DFT results

1. Mg6PtAg2 in P-3m1, (10-11) surface, 11.0 Å film: hybrid DFT (HSE06) calculated band gap 0.00 eV
2. MgAu$_2$Sn(110) slab in No. 225, 9.5 Å film: hybrid DFT (HSE06) calculated band gap 0.00 eV
3. zirconium disulfide in No. 186: DFT (LDA) calculated band gap 0.84 eV; vs observed: ZrS2 (1T octahedral layered, P-3m1): band gap = 1.68 eV
4. RuZnO$_4$(001) slab in No. 13, 7.5 Å film: DFT (PBEsol) (remark: doubtful: the gap is so narrow that the bands may be crossed or inverted) calculated band gap 0.03 eV
5. RbLiCd$_3$O$_4$ in No. 8: DFT (PBEsol) calculated band gap 0.78 eV
6. MoMnAs in No. 216: hybrid DFT (HSE06) calculated band gap 0.00 eV
7. BaAgSi(11-20) slab in No. 194, 10.9 Å film: HISS calculated band gap 0.00 eV
8. MgHgTe2 in Pmn21, (100) surface, 4.6 Å film: HISS+SOC calculated band gap 2.83 eV
9. RhNi4 in I4/mmm, (110) surface, 5.4 Å film: hybrid DFT (HSE06) calculated band gap 0.00 eV
10. RuSbAs(001) slab in No. 14, 11.4 Å film: hybrid DFT (HSE06) calculated band gap 0.00 eV
11. Mg$_3$MoN$_4$(110) slab in No. 12, 11.2 Å film: DFT (PBEsol) calculated band gap 1.65 eV
12. AgRu(11-20) slab in No. 166, 9.5 Å film: DFT (r2SCAN) calculated band gap 0.00 eV